Calculated properties

| Formula | Symmetry | Case | Theory | Remark | Result | experimental value |
|---|---|---|---|---|---|---|
| Au5 Sn1 | R32 | +1.5% biaxial strain in the (0001) plane | PET-OMat-S (machine-learned potential) | - | atomic volume 19.1 Å3/atom | unstrained Au5 Sn1 (R32): volume 17.88 Å³/atom (diffraction) |
| InAl5P2As4 | P3m1 | - | SCAN | doubtful: it includes the strain energy of another functional's geometry | formation enthalpy -0.58 eV per atom | - |
| Al1 La1 O1 | P4/nmm | +2% biaxial strain in the (001) plane, other dimensions held | PET-OMat-S (machine-learned potential) | - | strain energy Es 6.596 meV/atom; mean biaxial stress (tension positive) 2.256 GPa | - |
| Cl6 Nb1 V1 | Fm-3m | - | PBEsol+SOC | - | DOS within ~0.2 eV of EF 0.528 states/eV per atom; largest atomic spin magnetic moment 2.299 μ_B; largest magnitude of the atomic orbital moment μL 0.067 μ_B | - |